First-principles data

Ruddlesden–Popper Li2SrNb2O7 [Cmcm], (001) biaxial strain, ε = +0.75% by PBE => unit-cell parameter a 18.37 Å, b 5.676 Å, lattice parameter c 5.595 Å, crystal density 4.545 g/cm3, average nearest-neighbour interatomic distance 2.022 Å, minimum distance from O to its nearest neighbors 1.872 Å; vs expt.: Li2SrNb2O7 (Cmcm): a = 18.007, b = 5.598, c = 5.592 Å (diffraction, on the paper's own axes)
NaCl-type SrS by GW (G0W0@PBEsol) => calculated minimum direct energy gap 4.466 eV; vs expt.: smallest direct gap = 4.83 eV (NaCl type, single crystal, 2 K, direct gap at X point)
Ru2SiO [P-6m2] by MACE-MPA-0 (machine-learned potential) => cell volume per atom 12.1 Å^3/atom
NbW3S7Se [Cm], ε_[100] = -2%, uniaxial by PBE+D3(BJ) => mean density of states in a window of roughly ±0.4 eV centred on E_F 0.232 states/eV per atom, strain energy 1.942 meV/atom, axial stress under uniaxial loading (tensile positive) -1.615 GPa
Mo2SSe2Te [Cm], +2.4% [001] uniaxial strain, lateral dimensions fixed by PBE+D3(BJ) => hole effective mass (harmonic mean over directions) 0.964 mₑ, strain energy 6.014 meV/atom, axial stress under uniaxial loading (tensile positive) 4.050 GPa
Ba2ZrTiO6 [Fm-3m], +1.5% biaxial strain in the (001) plane by WC => electron effective mass 0.60 mₑ
BaPd2As2 [C2/m] by PBE => crystal density 7.564 g/cm3, average nearest-neighbour interatomic distance 2.736 Å, unit-cell parameter a 11.56 Å, b 4.532 Å, lattice parameter c 4.553 Å, lattice angle β of the conventional cell 113.1 °
WGeSi [I4mm] by PET-MAD-S 1.6 (machine-learned potential) => formation energy -0.06 eV per atom
InGa2N3 [P3m1], (0001) biaxial strain, ε = +3% by GLLB-SC => calculated minimum direct energy gap 1.115 eV
Nb [Im-3m] by vdW-DF-cx => mean density of states in a window of roughly ±0.2 eV centred on E_F 1.507 states/eV per atom, average v_F 5.612 10⁵ m/s
KLaHf2O6 [Amm2] by HSE06@PBE => calculated electronic band gap 5.50 eV
Ag2CuBr3 [P-3m1] by PET-MAD-S 1.6 (machine-learned potential) => lowest optical phonon frequency at Γ (imaginary shown as negative) 18.52 cm^-1
LaY2LuO6 [Pm] by PBEsol => calculated minimum direct energy gap 4.037 eV
Ir4Cd [R-3m], (0001) biaxial strain, ε = -0.75% by PET-OMat-S (machine-learned potential) => strain energy 3.004 meV/atom, average in-plane stress (tensile positive) -4.241 GPa
zinc-blende BSb by r2SCAN => cell volume per atom 18.2 Å^3/atom
WMoN2 [Pnnm] by PET-MAD-S 1.6 (machine-learned potential) (remark: doubtful: the cells may differ in a second way, such as a distortion that only some of them made, so their differences needn't come from the stated change) => cell volume per atom 10.0 Å^3/atom